| crystal | space group | system | theory | remark | calculated E$_{g}$ [eV] | measured |
|---|---|---|---|---|---|---|
| ZnY$_{3}$LiAs$_{4}$ | #160 | - | r²SCAN+rVV10 | - | 0.0 | - |
| Bi$_{2}$SbAsO$_{8}$ | #4 | - | hybrid DFT (HSE06) | - | 4.0 | - |
| SnSe$_{2}$ | #137 | - | G0W0 with spin-orbit coupling | - | 1.3 | SnSe2 (P-3m1): band gap 1.03 eV |
| Ti3TaFe2NiIrAs4 | Pmm2 | - | hybrid DFT (HSE06) | - | 1.0 | - |
| Hf$_{2}$MgN$_{3}$ | #71 | - | DFT (r2SCAN) | - | 0.0 | - |
| MgKCsCl$_{4}$ | #62 | - | DFT (r2SCAN) | - | 5.8 | - |
| Mo$_{4}$Nb$_{8}$Cr$_{2}$O$_{7}$ | #123 | - | hybrid DFT (HSE06) | - | 0.0 | - |
| Cd$_{2}$Te$_{3}$O$_{8}$ | #5 | - | DFT (r2SCAN) | - | 3.8 | - |
| LiYTi2O6 | Pmc21 | - | hybrid DFT (HSE06) | - | 4.9 | - |
| Al$_{2}$C | #166 | - | DFT (r2SCAN) | - | 0.0 | - |
| Cs$_{3}$AsTe$_{3}$ | #198 | - | hybrid DFT (HSE06) | - | 2.2 | - |
| InHgNi$_{2}$ | #225 | - | DFT (PBEsol) | - | 0.0 | - |
| Ga$_{3}$InN$_{4}$ | #186 | - | hybrid DFT (HSE06) | - | 2.4 | Ga3InN4 (alloy, P63mc): band gap 2.55 eV (film, 105 nm, 295 K, optical transmission) |
| SnTi$_{3}$O$_{8}$ | #6 | - | B3LYP | - | 4.3 | - |
| In$_{4}$Se$_{3}$ | #51 | - | hybrid DFT (HSE06) | - | 0.0 | In4Se3 (orthorhombic, Pnnm): band gap 0.64 eV (direct) |
| BiAgO$_{2}$ | #11 | - | DD-RSH-CAM with spin-orbit coupling | - | 3.0 | - |
| VTi$_{2}$O$_{6}$ | #136 | - | hybrid DFT (HSE06) | - | 2.8 | - |
| Be$_{3}$PoTe$_{2}$ | #156 | - | hybrid DFT (HSE06) | - | 2.3 | - |
| K$_{5}$Ge$_{2}$Se$_{5}$ | #2 | - | hybrid DFT (HSE06) | - | 2.1 | - |
| Sn$_{2}$GaNa | #33 | - | DFT (r2SCAN) | - | 0.0 | - |
| Sr3Hg2H4 | I4/mmm | - | DFT (r2SCAN) | - | 0.0 | - |
| ZnSnN2 | P-4m2 | - | hybrid DFT (HSE06) | - | 1.1 | - |
| Cd$_{2}$PrNaS$_{4}$ | #164 | - | DFT (r2SCAN) | 4f levels left out | 2.2 | - |
| AlGa$_{3}$N$_{4}$ | #6 | - | hybrid DFT (HSE06) | - | 3.7 | AlGa3N4 (alloy, P63mc): band gap 3.95 eV (film, 106 nm, 300 K, spectroscopic ellipsometry) |
| AuNa$_{2}$P | #15 | - | hybrid DFT (HSE06) | - | 1.0 | - |
| BiSbOSe$_{2}$ | #12 | - | HSE06+D3 | - | 1.2 | - |
| CaGeSe2 | Pm | - | r²SCAN+rVV10 | - | 0.9 | - |
| B$_{3}$ON$_{2}$F | #59 | start: r²SCAN | GW (G₀W₀@r²SCAN) | - | 7.7 | - |
| Mn$_{4}$SbTe$_{4}$ | #82 | - | DFT (r2SCAN) | - | 0.0 | - |
| ZrAl$_{3}$ZnN$_{5}$ | #4 | - | DD-RSH-CAM with spin-orbit coupling | - | 5.1 | - |
| CdZnTeSe | R3m | - | hybrid DFT (HSE06) | - | 1.6 | - |
| GaCd$_{2}$Ag$_{2}$AsTe$_{6}$ | #8 | - | TASK | - | 1.6 | - |